Q: What does PBE give for In4CN3 [Pm-3m]?
A: The E_form is 0.50 eV atom⁻¹.

Q: What does PBEsol give for LaScAl2O6 [P-3m1]?
A: The minimum optical phonon frequency ω_min at the Γ point (imaginary modes negative) is 106.7 cm^-1.

Q: What does PBE give for Nd3Ni13B2 [P6/mmm]?
A: The cell parameter a is 5.018 Å and the c-axis length is 10.92 Å.
When it is measured, a = 5.026, c = 10.959 Å (298 K).

Q: What does PBE give for TiWRu3Ni3 [Pmm2] (biaxially strained by +1.5% in the (100) plane)?
A: The mean atomic volume is 13.3 Å3/atom.

Task: estimate the PBE result for GaAlSb2 [P3m1].
Answer: E_form -0.15 eV atom⁻¹

Task: estimate the PBEsol result for Ge2SeS [Pmc2_1].
Answer: theoretical lowest direct bandgap 0.819 eV
When Ge2SeS (alloy, Pnma) is measured, the smallest direct gap is 1.38 eV (polarised absorption and photoreflectance).

Task: estimate the r2SCAN result for AlAg [R-3m].
Answer: average DOS within approximately ±0.2 eV of the Fermi level 0.294 states/eV per atom and mean Fermi speed 10.47 10⁵ m/s

Q: What does LDA give for Li2Y [Fd-3m]?
A: The ν_VRH is 0.351, the longitudinal wave velocity of the polycrystalline aggregate is 3.900 km/s, the vt (polycrystal) is 1.867 km/s and the elastic-constant Debye temperature TD is 223.8 K.

Q: What does PBEsol give for PdNi7Si8 [Cm] (-2% biaxial strain in the (001) plane)?
A: The average DOS within approximately ±0.4 eV of the Fermi level is 0.293 states/eV per atom, the strain energy per atom is 9.522 meV atom⁻¹ and the mean in-plane normal stress in the tension-positive convention is -6.214 GPa.

Task: estimate the LAK result for W3MoSe4Te4 [Pm] (under +1.2% shear between [001] and [010]) (remark: doubtful: the gap is so narrow that the bands may be crossed or inverted).
Answer: theoretical lowest direct bandgap 0.122 eV

Q: What does PBEsol+D3 give for InGaAs2 [P3m1]?
A: The minimum optical phonon frequency ω_min at the Γ point (imaginary modes negative) is 40.55 cm^-1.

Task: estimate the PBEsol result for In2AlSb3 [Imm2] (in the unit cell of Ga2AlSb3) (remark: without LO-TO splitting).
Answer: highest optical phonon frequency at Γ 353 cm^-1

Q: What does vdW-DF-cx give for zinc-blende GaSb [F-43m]?
A: The mean atomic volume is 28.8 Å3/atom.

Task: estimate the SevenNet-l3i5+D3(BJ) (machine-learned potential) result for SrCd3O4 [R-3m].
Answer: E_form -1.52 eV atom⁻¹

Task: estimate the PBE result for a sheet of TaSnSe4 (-1% biaxial strain in its plane).
Answer: average DOS within approximately ±0.2 eV of the Fermi level 0.433 states/eV per atom, strain energy per atom 1.627 meV atom⁻¹ and mean normal membrane stress (tension positive) -0.700 N/m

Task: estimate the CHGNet 0.3.0 (machine-learned potential) result for Al4P3Sb [Cm] (under +2.4% shear between [010] and [001]).
Answer: strain energy per atom 0.562 meV atom⁻¹ and τ_shear 0.339 GPa

Q: What does SevenNet-0 (machine-learned potential) give for NiIn2 [I4/mmm]?
A: The minimum optical phonon frequency ω_min at the Γ point (imaginary modes negative) is 49.52 cm^-1.

Q: What does HSE06@PBE give for CdSnO3 [Cm]?
A: The theoretical bandgap is 1.44 eV.
In the lab, CdSnO3 (Pnma) shows an optical gap of 3.0 eV (at an unstated temperature).

Q: What does LDA give for quartz (SiO2) [P3_221] (biaxially strained by +1.6% in the (0001) plane)?
A: The theoretical lowest direct bandgap is 6.158 eV.
Measurements on unstrained SiO2 (P42/mnm) find an optical gap of 8.75 eV (single crystal, 290 K, optical absorption threshold).

Task: estimate the LDA result for an ultrathin sheet of SnSSe.
Answer: theoretical bandgap 0.83 eV

Task: estimate the PBE result for Sr2MgWS6 [I4/m] (remark: doubtful: it includes the strain energy of another functional's geometry).
Answer: E_form -1.19 eV atom⁻¹

Task: estimate the PBE result for CeCuSiH [P-3m1].
Answer: bulk modulus 93 GPa

Task: estimate the PET-MAD-S 1.6 (machine-learned potential) result for V4Zn5 [I4/mmm].
Answer: mean atomic volume 13.6 Å3/atom
When it is measured, the volume is 14.22 Å³/atom (diffraction).

Task: estimate the WC result for an ultrathin sheet of Hf4ZrS10.
Answer: theoretical bandgap 1.06 eV

Q: What does LDA give for a sheet of NbSSe (-0.75% biaxial strain in its plane) (remark: doubtful)?
A: The work function is 5.86 eV.

Q: What does PW91 give for IrRh2 [P-3m1] (biaxially strained by -1.6% in the (0001) plane)?
A: The average DOS within approximately ±0.2 eV of the Fermi level is 1.184 states/eV per atom.

Task: estimate the PBE+D3(BJ) result for Sb [P6_3/mmc].
Answer: mean atomic volume 28.6 Å3/atom
When it is measured, the volume is 25.11 Å³/atom (diffraction).

Q: What does PBEsol give for ZrGeSiO6 [P2] (remark: doubtful)?
A: The hole eff. mass (directional harmonic avg.) is 2.527 mₑ.

Q: What does HSE06@PBE give for In4TeSeS2 [P3m1]?
A: The theoretical bandgap is 0.69 eV.

Task: estimate the LAK result for Mg3HgSTe3 [Pmm2] (+1% uniaxial strain along [100], other dimensions held).
Answer: hole eff. mass (directional harmonic avg.) 0.519 mₑ

Q: What does MACE-MPA-0 (machine-learned potential) give for GeSi2N4 [Pm]?
A: The mean atomic volume is 11.2 Å3/atom.

Q: What does PBEsol give for ScGaO3 [R3c] (in the unit cell of ScAlO3)?
A: The arithmetic mean of the Voigt and Reuss shear moduli is 84.97 GPa, the E_Hill is 229.7 GPa, the elastic constant C11 is 423.7 GPa, the elastic constant C12 is 257.6 GPa and the elastic constant C13 is 186.5 GPa.